{"formula": "monoclinic Ca₄In₃Ge₄", "sg": "C2/m, #12", "case": "(311) surface", "xc": "r2SCAN+rVV10", "work function Φ [eV]": 3.8}
{"formula": "triclinic NaC₁₀NF₁₄", "sg": "P-1, #2", "xc": "DFT-r2SCAN", "V/N [A^3/atom]": 12, "observed": "volume = 11.76 Å³/atom (100 K, diffraction)"}